First-principles data

| Formula | Symmetry | Case | Functional | Remark | Result | experiment |
|---|---|---|---|---|---|---|
| GaInO3 | R-3 | - | PET-MAD-S 1.6 (machine-learned potential) | - | mean atomic volume 11.1 Å^3/atom | GaInO3 (P63/mmc): volume 11.42 Å³/atom (diffraction) |
| Ga2AlInAsBi3 | Cm, #8 | +1% uniaxial strain along [010] | r2SCAN | doubtful | density of states N(E) averaged over approximately E_F ± 0.2 eV 0.036 states/eV per atom | - |
| CrPtO2 | C2/m, #12 | - | MACE-MPA-0 (machine-learned potential) | doubtful | bulk modulus 208 GPa | - |
| Ta3HfSi4 | Pmma, #51 | - | LDA | - | formation energy per atom -0.35 eV per atom | - |
| InCu | Pm-3m, #221 | - | LDA | - | density of states N(E) averaged over approximately E_F ± 0.2 eV 0.408 states/eV per atom | - |
| Sn2CuAu | P-3m1, #164 | +0.75% uniaxial strain along [1-100] | revPBE+D3(BJ) | doubtful: the k-mesh, or the interpolation on it, may be too coarse | density of states N(E) averaged over approximately E_F ± 0.2 eV 0.315 states/eV per atom; average v_F 11.41 10⁵ m/s | - |
| FeZr2Se2S2 | Cm, #8 | +1% biaxial strain in the (001) plane | SevenNet-l3i5+D3(BJ) (machine-learned potential) | - | mean atomic volume 20.1 Å^3/atom | - |
| CoRuMoTi | Pmmm, #47 | - | PBEsol | - | density of states N(E) averaged over approximately E_F ± 0.2 eV 1.234 states/eV per atom; average v_F 3.701 10⁵ m/s | - |
| NbIr3 | Pm-3m | - | SevenNet-l3i5 (machine-learned potential) | - | formation energy per atom -0.58 eV per atom | - |
| MoCo2B4 | Immm | -3% biaxial strain in the (010) plane | PBEsol | - | d_max from B to its first coordination shell 2.044 Å; lattice strain perpendicular to the (010) planes 2.235 % | - |
| Nb3P | I-42m, #121 | - | PBEsol | - | calculated density 7.990 g/cm³; ⟨d_NN⟩ 2.558 Å; unit cell dimension a 10.19 Å; lattice parameter c 4.959 Å; d_avg (Nb site to first-shell neighbours) 2.951 Å | Nb3P (P42/n): density 7.875 g/cm³ (X-ray) |
| MgZnHgTe3 | Imm2 | -2% biaxial strain in the (001) plane | PBEsol | - | calculated band gap E_g 0.73 eV | - |